Within HISS, the (110) surface of LiGaSi (space group F-43m) (16.4 Å film) (remark: doubtful: the gap is so narrow that the bands may be crossed or inverted) is found to have a calculated band gap of 0.12 eV.
Within HSE06, a (11-20)-oriented surface of barium tantalum rhodium oxide (BaTaRhO6) (space group P312, No. 149) (5.3-Å-thick slab) is found to have a calculated band gap of 2.17 eV.
Within sX-LDA, a (10-10)-oriented β-Ca3N2 surface (3.5-Å-thick slab) is found to have a calculated band gap of 0.61 eV. Experiment gives bulk Ca3N2 (α, anti-bixbyite, Ia-3) a band gap of 1.55 eV.
a (110)-oriented ordered InAs0.4Sb0.6 surface (space group C2/m, No. 12) (7.8-Å-thick slab) was studied in TM, where its calculated band gap equals 0.00 eV. As measured, bulk InAs0.4Sb0.6 (alloy, F-43m) has an optical gap of 0.1 eV (298 K, approximate composition of gap minimum; may be raised by Moss-Burstein shift, optical absorption).
A (10-10)-oriented surface of Y3CuAl5 intermetallic (space group P-62m, No. 189) (6.0-Å-thick slab) was studied in r2SCAN+D3(BJ)-ATM, where its calculated band gap equals 0.00 eV.
Within HSE12s, LaCoRhPt3 intermetallic (space group Imma, No. 74) (remark: not the ground state) is found to have a calculated band gap of 0.00 eV.
Within HSE06, a (110)-oriented surface of VMo8 intermetallic (space group I4/mmm, No. 139) (13.2-Å-thick slab) is found to have a calculated band gap of 0.00 eV.
Within MVS, a (11-20)-oriented Y2CN2O2 surface (space group P-3m1, No. 164) (7.4-Å-thick slab) is found to have a calculated band gap of 4.02 eV.
Within LDA, a (001)-oriented surface of cesium magnesium chloride (Cs2MgCl4) (space group I4/mmm, No. 139) (8.4-Å-thick slab) is found to have a calculated band gap of 5.37 eV.
The (110) surface of MgSO4 (space group I41/amd) (11.6 Å film) was studied in HSE06, where its calculated band gap equals 7.18 eV.
Within HSE06, a (11-20)-oriented surface of CoCu3 intermetallic (space group P-6m2, No. 187) (6.2-Å-thick slab) is found to have a calculated band gap of 0.00 eV.
Within HSE06, anatase (TiO2) is found to have a calculated band gap of 3.62 eV. Experiment gives it a band gap of 3.2 eV (anatase).
The (110) surface of ScZr5Zn4 (space group P4/mmm) (6.9 Å film) was studied in r²SCAN, where its calculated band gap equals 0.00 eV.
Al6N5P (space group R3) was studied in GGA-PBEsol, where its calculated band gap equals 2.53 eV.
The (11-20) surface of MnCuGa (space group P-6m2) (8.1 Å film) was studied in HSEsol, where its calculated band gap equals 0.00 eV.
Within BEEF-vdW, the (100) surface of MgScHf (space group P4/nmm) (7.9 Å film) is found to have a calculated band gap of 0.00 eV.